Computed values

Within DD-RSH-CAM, RaMgSbH (space group P3m1, no. 156) is found to have a calculated Eg of 2.35 eV.
Within B3LYP, CaGa2Se2Te2 (space group Cccm, no. 66) is found to have a calculated Eg of 2.11 eV.
Within HISS, Pd3Cu2AgIn2 (space group R3m, no. 160) (in the Pd3Au2AgIn2 lattice) is found to have a calculated Eg of 0.00 eV.
ordered In0.25Sc0.25Al0.5N (space group P3m1, no. 156) was studied in HSE03, where its calculated Eg equals 2.47 eV.
Within WC, AgGa2PSe2 (space group I-4m2, no. 119) (-0.5% equibiaxial strain in (001)) is found to have a calculated Eg of 0.34 eV.
Mn2Ga5 (space group P4/mbm, no. 127) was studied in HSE06 hybrid DFT, where its calculated Eg equals 0.00 eV.
Within QSGW, ordered PbHf0.5Zr0.5O3 (space group Fm-3m, no. 225) is found to have a calculated Eg of 4.17 eV.
VZrPt2S8 (space group P3m1, no. 156) (under 0.5 GPa) was studied in r2SCAN+D3(BJ), where its calculated Eg equals 0.00 eV.
TiMn2In (space group P4/mmm, no. 123) was studied in DFT-LDA (remark: doubtful), where its calculated Eg equals 0.00 eV.
Within OFR2, ScInPbCl6 (space group P312, no. 149) (uniaxial strain ∥ [0001]: +1.5%, transverse dimensions constant) is found to have a calculated Eg of 2.95 eV.
Within AM05, MnPdP (space group P-62m, no. 189) (120° magnetic order) is found to have a calculated Eg of 0.00 eV.
SrHOCl (space group P6_3mc, no. 186) (+1.5% equibiaxial strain in (11-20)) was studied in HSE06 hybrid DFT, where its calculated Eg equals 6.46 eV.
Within HSE06+D3, C10H8N6 (space group P2_1/c, no. 14) (+1.12% shear deformation between [100] and [010]) is found to have a calculated Eg of 4.04 eV.
LuAlB2O6 (space group R-3, no. 148) ((0001)-plane biaxial strain: +2.4%, cell clamped out of plane) was studied in HSE06 hybrid DFT, where its calculated Eg equals 7.52 eV.
Al6Ge5 (space group R-3c) was studied in HSE12, where its calculated Eg equals 1.01 eV.
Measurements on Se (hexagonal selenium, P3121) at ambient pressure find a band gap of 1.8 eV (quoted experimental value). Se (space group R-3m) (at 4 GPa) was studied in DFT-LDA, where its calculated Eg equals 0.00 eV.
Within PBEsol+DMFT, Sc2CoRh3Sn2 (space group Fmmm, no. 69) is found to have a calculated Eg of 0.00 eV.
MoW2Ge (space group Ama2, no. 40) was studied in mBEEF, where its calculated Eg equals 0.00 eV.
SrCuGa (space group P6_3/mmc, no. 194) was studied in HSE06 hybrid DFT, where its calculated Eg equals 0.00 eV.
ordered Mg0.5Zn0.5La2Ag (space group R-3m, no. 166) (uniaxial strain ∥ [0001]: +1%, transverse dimensions constant) was studied in v2-sregTM, where its calculated Eg equals 0.00 eV.
Within DFT (PBEsol), ordered Ta8Al0.5Ga0.5 (space group C2/m, no. 12) (under 7.5 GPa) is found to have a calculated Eg of 0.00 eV.
Within r2SCAN meta-GGA, TiTaRe2Mo2 (space group Imm2, no. 44) (under 20 GPa) is found to have a calculated Eg of 0.00 eV.
CaNiCl4 (space group I4/mcm, no. 140) was studied in r2SCAN meta-GGA (remark: doubtful: two programs disagree under PBEsol), where its calculated Eg equals 0.45 eV.
Within revM11, Rb2BaZn2S4 (space group C2/m, no. 12) is found to have a calculated Eg of 7.50 eV.
In experiments on unstrained Ga2O3 (α, corundum, R-3c), the band gap is 5.1 eV. corundum-type gallium(III) oxide ((10-10)-plane biaxial strain: +2.4%, cell clamped out of plane) was studied in HSE06 hybrid DFT, where its calculated Eg equals 4.03 eV.
ordered Zr0.5Ti0.5SeTe (space group P3m1, no. 156) (under 4.5 GPa) was studied in HSE06+D3(BJ), where its calculated Eg equals 0.00 eV.
Within vdW-DF-cx, Hf2Ti2SnS10 (space group C2/m, no. 12) is found to have a calculated Eg of 0.37 eV.
Within HISS, NiCu5Al4 (space group P3m1, no. 156) is found to have a calculated Eg of 0.00 eV.
When CsPbCO3F (P-6m2) is measured, the band gap is 4.1 eV (experimental value quoted from Tran et al. 2014). Within HSE06 hybrid DFT, CsPbCO3F (space group P-6m2, no. 187) is found to have a calculated Eg of 4.74 eV.
Within HSE06 hybrid DFT, PbMg5Se4Te2 (space group P3m1, no. 156) is found to have a calculated Eg of 1.98 eV.
Sr2W3O8 (space group C2/m, no. 12) was studied in r2SCAN meta-GGA (remark: doubtful: a missing or small moment may come from starting with too little spin, or none), where its calculated Eg equals 0.00 eV.
KAgPtF6 (space group P312, no. 149) (-1% equibiaxial strain in (0001)) was studied in r2SCAN meta-GGA, where its calculated Eg equals 2.30 eV.